Computed values

In the lab, MgZnO2 (alloy, P63mc) shows a band gap of 4.5 eV (film). When MgZnO2 in P3m1, no. 156 is calculated with HSE06, the calculated Eg^dir is 3.53 eV, the mass per unit volume is 4.26 g/cc and the E_compound − E_competing phases is 42 meV/atom.